Calculated properties

## D022 tantalum trialuminide
r²SCAN+rVV10 results
volume: 15.6 Å³ per atom
measured: volume 15.75 Å³/atom (293 K, diffraction)

## NiAl6 [R-3m]
EAM (force field) results
volume: 15.2 Å³ per atom

## GeSiO4 [C2221], -1% biaxial strain in the (010) plane
LDA results
volume: 13.0 Å³ per atom

## ScVGa2 [Pmmm, No. 47]
MACE-MPA-0 (machine-learned potential) results
volume: 16.3 Å³ per atom